First-principles data

HSE run on Hf2ZrTiSe8 (C2/m, #12) finished: calculated smallest direct gap = 0.737 eV, hole mass (harmonic mean over directions) = 0.239 m_e
r²SCAN run on CoPt8 (I4/mmm, #139), +0.75% biaxial strain in the (001) plane finished: lattice constant a = 8.369 Å, lattice constant c = 3.860 Å, density = 19.90 g/cm³, mean distance to the nearest neighbour = 2.728 Å, shortest distance from Pt to its first shell of neighbours = 2.715 Å, longest distance from Pt to its first shell of neighbours = 2.858 Å
r²SCAN run on MgCr2O5 (Cmcm), on the lattice of MgV2O5 finished: density of states within about 0.4 eV of the Fermi level = 0.303 states/eV per atom, spin polarisation near the Fermi level = 100 %, largest spin moment on one atom = 1.692 μB
r²SCAN run on Ca2AgPtIn4 (Amm2) finished: mean distance from Ag to its 9 nearest neighbours = 2.954 Å
r2SCAN+SOC run on Ta3ZrC4 (Pmmm) finished: calculated band gap = 0.00 eV
HSE run on Fe5Ir (Cmmm, #65) (remark: without LO-TO splitting) finished: highest zone-center phonon frequency = 295 cm⁻¹
r2SCAN+D3(BJ) run on MgInGaHfO6 (R3) finished: mean electronic relative permittivity = 4.010, long-wavelength refractive index (mean over directions) = 2.003, birefringence (extraordinary less ordinary index) = -0.048
r²SCAN run on AlB2-type HfB2 (P6/mmm) finished: lattice constant a = 3.136 Å, lattice constant c = 3.481 Å, density = 11.21 g/cm³, mean distance to the nearest neighbour = 2.044 Å, shortest distance from B to its first shell of neighbours = 1.811 Å, longest distance from B to its first shell of neighbours = 1.811 Å [observed: a = 3.14, c = 3.48 Å (powder), density 11.01 g/cm³]
r²SCAN run on Sn3Si5 (P-43m) finished: formation energy = 0.15 eV per atom
PBEsol+SOC run on Ru4CoNi5 (P2/m, #10) finished: net magnetic moment = 0.39 μB per atom
MS2 run on AgSb2 (P-3m1, #164) finished: density of states within about 0.2 eV of the Fermi level = 0.462 states/eV per atom
LDA (VWN) run on Mg3Au2Zn (P4/mmm) finished: density of states within about 0.2 eV of the Fermi level = 0.278 states/eV per atom
r²SCAN run on Laves phase CsBi2 finished: lattice constant a = 9.792 Å, density = 7.793 g/cm³, mean distance to the nearest neighbour = 3.661 Å [observed: a = 9.76 Å (C15 Cu2Mg type)]
WC run on SrCd5O6 (C2/m, #12) (remark: doubtful: it includes the strain energy of another functional's geometry) finished: formation energy = -1.35 eV per atom
PBEsol+D3(BJ) run on F (Cmce, #64), at 1 GPa finished: lowest optical phonon at the zone centre (negative if imaginary) = 59.89 cm⁻¹
GGA-PBEsol run on HfTaAu (P4/nmm, #129) finished: bulk modulus = 171 GPa